Simulation summary

1. t-elemental selenium, -0.8% axial strain in the [11-20] direction: optB88-vdW volume 27 Å³/atom; vs experiment: unstrained Se (P3221): volume 27.10 Å³/atom (diffraction)
2. HgO (space group P63mc): PBE elastic Debye temperature 112.3 K
3. ScCuSTe (space group Pmm2, orthorhombic): r²SCAN longest distance from S to its first shell of neighbours 2.437 Å
4. theta-aluminum(III) oxide: PBE0 calculated smallest direct gap 7.305 eV; vs experiment: Al2O3 (hR10, R-3c): band gap 8.7 eV (ceramic, >99% purity)